{"formula": "delafossite ScCuO2", "sg": "R-3m", "xc": "GW (G0W0 from PBE)", "calculated bandgap energy [eV]": 3.6, "experiment": "optical gap 3.88 eV (3-layer polytype, powder, UV-vis absorption spectra)"}
{"formula": "Ga₂Al₂N₃Sb", "sg": "Pm", "case": "biaxially strained by -2.25% in the (001) plane", "xc": "DFT (LDA)", "calculated bandgap energy [eV]": 0.0}
{"formula": "ordered K₀.₅Li₀.₅TaO₃", "sg": "R32", "xc": "HSE06@PBE", "calculated bandgap energy [eV]": 4.4}
{"formula": "SnGe", "sg": "Imm2", "case": "+1% biaxial strain in the (001) plane", "xc": "PBE+rVV10L", "calculated bandgap energy [eV]": 0.0}
{"formula": "ordered GeS₀.₅Se₀.₅", "sg": "Pmn2₁", "xc": "HSE06@PBE", "calculated bandgap energy [eV]": 1.6, "experiment": "GeS0.5Se0.5 (alloy, Pnma): band gap 1.28 eV (optical absorption)"}
{"formula": "Sc4AlInN6", "sg": "C2/m", "case": "-1% uniaxial strain along [010]", "xc": "DFT-PBEsol", "calculated bandgap energy [eV]": 0.8}
{"formula": "CdZn₂SSe₂", "sg": "Cm", "case": "uniaxial strain ∥ [100]: +0.5%", "xc": "HSE06@PBE", "calculated bandgap energy [eV]": 1.9}
{"formula": "In3GaSe4", "sg": "P3m1", "case": "-0.5% biaxial strain in the (0001) plane", "xc": "HSE06@PBE", "calculated bandgap energy [eV]": 1.0}
{"formula": "Sn₂SbCl", "sg": "P6̄m2", "xc": "DFT-HSE06", "calculated bandgap energy [eV]": 0.0}
{"formula": "AlGa₃P₃N", "sg": "R3m", "xc": "HSEsol", "calculated bandgap energy [eV]": 0.8}
{"formula": "YScAlN₃", "sg": "P3m1", "case": "uniaxial strain ∥ [11̄00]: +0.8%", "xc": "LAK", "calculated bandgap energy [eV]": 1.0}
{"formula": "WSSe", "case": "free-standing 2D crystal", "xc": "DFT (LDA)", "calculated bandgap energy [eV]": 1.9}